Simulation summary

| crystal | space group | system | experimental value | method | remark | result |
|---|---|---|---|---|---|---|
| W2Mo2S5Te3 | P3m1, #156 | -2.4% [11-20] uniaxial strain | - | rev-vdW-DF2 | doubtful: the gap is so narrow that the bands may be inverted | electron effective mass 0.65 m_0 |
| CsICl6 | R-3 | -3% biaxial strain in the (0001) plane | - | HSE06+BSE | - | median of the optical transition energies 7.420 eV |
| Pb3ZnSTe3 | R3m, #160 | constrained to the Cd3ZnSTe3 lattice | - | r2SCAN meta-GGA | doubtful: a control may not isolate what it is meant to, or may not be quite as described | mean nearest-neighbour distance 2.771 Å; average distance from the Pb site to its 4 nearest neighbors 2.956 Å |
| BaZnO2 | P3_121, #152 | (10-10) biaxial strain, ε∥ = -2.4%, ε⊥ = 0 | - | mBJ | - | hole conductivity effective mass (directional harmonic mean) 3.323 m_0 |
| TiNb3S4Se4 | P3m1, #156 | under 3 GPa | - | rVV10 | - | cell volume per atom 20.3 Å³ per atom |
| D022 NbPd3 | - | +2.4% (001) biaxial strain | unstrained NbPd3 (I4/mmm): volume = 14.90 Å³/atom (diffraction) | DFT-LDA | - | cell volume per atom 14.9 Å³ per atom |
| Zr2S | P6_3/mmc, #194 | under 7.5 GPa | - | r2SCAN meta-GGA | - | relative volume variation -5.311 % |
| TiMnAu4Zn2 | P4/mmm | - | - | PET-OMat-S (machine-learned potential) | without LO-TO splitting | highest-frequency Γ mode without LO–TO splitting 207 cm^-1 |
| Ag6Co | R-3, #148 | - | - | DFT (PBEsol) | - | DOS spin polarization near EF -56.12 %; Hill-averaged shear modulus GH 39.06 GPa; VRH Young's modulus 106.3 GPa; C11 193.6 GPa; C12 100.3 GPa; C13 87.18 GPa |
| CrCu4Rh2Pd | P-4m2, #115 | - | - | r2SCAN-L | - | net magnetization 0.26 μB/atom |
| MnS6F2 | C2/m, #12 | ferromagnetic order | - | HSE06 hybrid DFT | - | calculated energy gap 2.43 eV |
| NiCoSi | P4/nmm, #129 | - | - | r2SCAN meta-GGA | doubtful | cell volume per atom 11.3 Å³ per atom |
| TiMnCoSn | F-43m | - | - | HSE06 hybrid DFT | - | calculated energy gap 0.98 eV |
| CsMg2Cd2As3 | Pmmm, #47 | - | - | HSE12 | - | calculated energy gap 1.56 eV |
| ZnBe2S3 | Cc, #9 | - | - | SCAN | doubtful: it includes the strain energy of another functional's geometry | formation energy -1.15 eV per atom |
| Nb8AlCo3Mo4 | Pm-3m, #221 | - | - | r2SCAN meta-GGA | - | ρ_calc 8.648 g/cc; mean nearest-neighbour distance 2.723 Å; a 6.346 Å; average distance from the Co site to its 8 nearest neighbors 2.731 Å |
| VCd3 | Pm-3m, #221 | -1.5% [110] uniaxial strain | - | SCAN | not the ground state | net magnetization 0.77 μB/atom |
| PdPbF6 | R-3m, #166 | - | - | r2SCANh | - | cell volume per atom 13.3 Å³ per atom |
| Ir3Fe3Pd | Cmcm | at 3 GPa | - | r2SCAN meta-GGA | - | net magnetization 0.00 μB/atom |
| FeS | P-6m2, #187 | - | - | DFT-LDA | not the ground state | orbital magnetic moment of the most magnetic element 0.062 μB |
| CdTe | Pm-3m | - | CdTe (F-43m): volume = 34.01 Å³/atom (diffraction) | TPSS | - | cell volume per atom 26.6 Å³ per atom |
| CaCd2P2 | P-3m1 | - | volume = 22.28 Å³/atom (diffraction) | PBEsol+D3(BJ) | - | cell volume per atom 20.9 Å³ per atom |
| Zr3Pt2NiSi3 | Imm2, #44 | constrained to the Ti3Pt2NiSi3 lattice | - | vdW-DF-cx | - | calculated energy gap 0.99 eV |
| NaTaS3 | Pnma, #62 | under 3 GPa | - | DFT (PBEsol) | - | ρ_calc 5.231 g/cc; mean nearest-neighbour distance 2.422 Å; average distance from the S site to its first coordination shell 2.541 Å |